DFT results

crystal  symmetry  method  shear modulus [GPa]  Young's modulus [GPa]  Poisson ratio  density [g/cm³]  hydrostatic bulk modulus [GPa]  universal anisotropy index  measured
YPd9Au2  P4/mmm  r2SCAN  47.1  129  0.37  12.4  161  1.3  -
NiRh4ZnGa2  P4/mmm  r2SCAN  96.3  251  0.31  10.6  215  0.32  -
Mg6RuGa2  P-62m  r2SCAN  38.0  94.3  0.24  3.83  60.6  0.20  -
NbNi8  I4/mmm  r2SCAN  91.9  242  0.32  9.29  223  0.91  -
RhGe4  P3121  r2SCAN  54.4  140  0.29  7.49  109  0.29  density 7.5 g/cm³ (experimental, not X-ray)
Bi3AuS5  C2/m  r2SCAN+rVV10  15.2  41.3  0.36  7.24  45.9  2.6  -
La4FeSn8  Pmm2  r2SCAN  33.6  83.9  0.25  7.01  54.1  0.57  -
half-Heusler HfIrSb  F-43m  r2SCAN  78.5  204  0.30  13.1  169  0.03  -
La2CrO5  Pnma  r2SCAN+U  53.2  138  0.30  5.63  113  0.28  -
Sc2Mg2PdPt2Zn  P-4m2  r2SCAN  39.8  107  0.35  8.64  115  1.6  -
La3Ag2Au4  C2/m  r2SCAN  15.4  43.3  0.40  10.8  65.2  1.4  -
Co4SnS8  F-43m  r2SCAN  40.2  104  0.29  4.39  81.8  0.64  -
tellurantimony (antimony telluride)  -  r2SCAN+rVV10  20.2  49.8  0.23  6.33  28.5  1.7  shear modulus 18 GPa (polycrystal, 300 K, resonant ultrasound), Young's modulus 45 GPa (polycrystal, 300 K, resonant ultrasound), density 6.44 g/cm³ (tetradymite), bulk modulus 40 GPa (equation of state with B' = 4.0)
La2IrCuGe4  Amm2  r2SCAN  47.8  124  0.29  8.33  98.9  0.12  -
Y4PdAg3  Pmm2  r2SCAN  15.6  43.7  0.40  6.78  71.4  5.9  -
Ba3Zn4Si4  Immm  r2SCAN  37.3  91.2  0.22  4.97  53.5  0.25  -